Computed values

compound & symmetry & system & method & remark & volume [Å³ per atom] & experiment \\
\hline
AuSbSn & P3m1 & - & MS0 & - & 24.5 & - \\
β-GaS & P6$_3$/mmc & P = 4 GPa & SevenNet-0+D3(BJ) (machine-learned potential) & - & 19.5 & GaS (P63/mmc) at ambient pressure: volume = 21.57 Å³/atom (diffraction) \\
Br$_3$V & C2/m & - & rVV10 & - & 27.1 & - \\
C$_4$Nb$_6$TaW & P3m1 & biaxially strained by -1% in the (0001) plane & hybrid DFT (HSE06) & - & 13.5 & - \\
cubic perovskite F$_3$HgRb & - & - & DFT (r2SCAN) & - & 18.9 & volume = 17.86 Å³/atom (diffraction) \\
AuInPdZr & F$\bar{4}$3m & - & r2SCAN-L & - & 18.9 & - \\
Y2NbVO8 & I-4m2 & +0.5% biaxial strain in the (110) plane & PET-OMAD-S (machine-learned potential) & - & 13.8 & - \\
MnNb$_2$Pd$_9$ & P4/mmm & - & DFT (r2SCAN) & - & 15.2 & - \\
stannite CdCu$_2$S$_4$Sn & I$\bar{4}$2m & - & DFT (r2SCAN) & - & 21.2 & - \\
AuAgZn2In2 & P3m1 & - & PET-OMat-S (machine-learned potential) & - & 21.1 & - \\
AuCu$_5$ & Pmmn & [001] axis strained uniaxially by +0.75% & DFT (r2SCAN) & - & 12.6 & - \\
Co$_7$Ti & Fm$\bar{3}$m & biaxially strained by -1.5% in the (001) plane & DFT-PBEsol & - & 10.6 & - \\
KP$_3$Zn$_4$ & R$\bar{3}$m & - & DFT-PBEsol & - & 19.5 & volume = 20.19 Å³/atom (200 K, diffraction) \\
Al$_4$CuLa$_2$Pd$_3$ & P$\bar{4}$m2 & - & DFT (r2SCAN) & - & 19.5 & - \\
Cd3Zn2STe4 & Cm & at 1 GPa & DFT-PBEsol & - & 28.9 & - \\
CoPt$_6$Rh$_2$Sc$_3$ & C2/m & - & PET-OMat-S (machine-learned potential) & - & 15.6 & - \\
NbO$_2$ & C2/m & - & DFT-PBEsol & - & 13.3 & NbO2 (I41/a): volume = 11.59 Å³/atom (diffraction) \\
Co$_4$Cu$_3$Ni & R$\bar{3}$m & biaxially strained by -0.5% in the (10$\bar{1}$0) plane & DFT-PBEsol & - & 10.7 & - \\
O$_2$Zn & Fm$\bar{3}$m & - & DFT (LDA) & - & 9.4 & - \\
SiCl4 & I-43m & - & r2SCAN+D4 & - & 33.2 & - \\
GeMg$_2$O$_6$Si & P1 & [001] axis strained uniaxially by -1.5% & DFT-PBEsol & doubtful: it relaxed to a cell whose proportions differ from the given one's by over 8% & 10.8 & - \\
Al$_2$Ga$_2$InP$_5$ & C222 & - & DFT (r2SCAN) & - & 21.3 & - \\
CO$_2$ & Pnma & P = 2 GPa & r2SCAN+D3(BJ) & - & 12.1 & CO2 (Pa-3) at ambient pressure: volume = 14.82 Å³/atom (150 K, diffraction) \\
Ba$_4$BiBrTe$_2$ & I4/mmm & - & WC & - & 41.8 & - \\
HfMoS$_8$Sn$_2$ & C2/m & - & PET-OMAD-S (machine-learned potential) & - & 22.3 & - \\
MnSn$_2$Te$_4$ & C2/m & ↑↑ spin arrangement & DFT-PBEsol & - & 28.9 & - \\
Ga5PAs4 & R-3m & - & PET-OMAD-S (machine-learned potential) & - & 18.2 & - \\
Al$_3$As$_2$P & Immm & - & DFT (LDA) & - & 17.0 & - \\
Ca$_2$Lu$_2$O$_5$ & P4/mmm & - & HISS+SOC & - & 15.2 & - \\
Ag$_2$HfO$_6$S & Fm$\bar{3}$m & P = 2.5 GPa & DFT-PBEsol & - & 10.3 & - \\
Ag$_2$CoSc$_3$ & Cmmm & - & HISS & - & 18.4 & - \\
ordered Rb$_{1.5}$KLi$_{0.5}$Sb & R$\bar{3}$m & - & PET-OMat-S+D3(BJ) (machine-learned potential) & - & 38.1 & - \\